Computed values

With PBEsol, we obtain for Al₂NiTa (No. 119) (uniaxial strain ∥ [001]: -4.5%) a mean density of states in a window of roughly ±0.2 eV centred on E_F of 0.760 states/eV per atom and an average electron speed at the Fermi level of 3.091 10⁵ m/s.

Calculations on In₅P₂AsSb₂ (No. 8) with PBEsol yield an E_f of -0.1 eV/atom.

With GFN1-xTB (tight binding), we obtain for SnSi₄Ge₅ (No. 160) (-0.75% isotropic strain within the (0001) plane) an atomic volume of 24 Å3/atom.

With r2SCAN+D3(BJ), we obtain for beta-HgS (F-43m) an E_f of -0.2 eV/atom. In experiments on it, the formation enthalpy is -53.6 kJ/mol (black, cubic).

With PBEsol, we obtain for AgCoMo₆ (No. 200) (+0.8% isotropic strain within the (001) plane) a ρ_calc of 10.29 g/cm3, a nearest-neighbor distance averaged over all atoms of 2.473 angstrom, a minimum first-shell coordination distance d_min of Co of 2.722 angstrom, a d_max from Co to its first coordination shell of 2.748 angstrom and an ε_zz (z normal to the (001) plane) of -0.480 %.

Calculations on CuMo₉Ti₂ (No. 12) (strained +1.12% in shear between [100] and [001]) with PBEsol (remark: doubtful) yield a σ_shear of 1.018 GPa.

Calculations on MoTiN₂ (No. 174) with PET-OMat-S (machine-learned potential) yield a Hill-averaged shear modulus G_H of 136.5 GPa, a VRH Young's modulus of 352.9 GPa, an elastic tensor component C11 of 440.4 GPa, an elastic tensor component C12 of 221.1 GPa, an elastic tensor component C13 of 164.2 GPa and an elastic tensor component C33 of 581.6 GPa.

With PBE, we obtain for CoCaSi₂O₆ pyroxene (NM calculation) an atomic volume of 11 Å3/atom. As measured, CoCaSi2O6 (C2/c) has a volume of 11.09 Å³/atom (diffraction).

Calculations on SnGeTe₂ (No. 166) (+2% isotropic strain within the (112̄0) plane) with PBEsol yield an atomic volume of 29 Å3/atom.

Calculations on Pb₂CoMnY₂ (No. 115) with WC yield a magnetization M of 0.7 μB per atom.

Calculations on TiZrPb₂O₆ (No. 38) (uniaxial strain ∥ [010]: +2%) with PET-OMat-S (machine-learned potential) yield a strain energy per atom of 2.319 meV/atom and a uniaxial normal stress (compression negative) of 2.690 GPa.

Calculations on Al₃GaAs₄ (No. 8) (strained +3% in shear between [001] and [010]) with revPBE+D3(BJ) yield an electron band mass of 0.14 m0.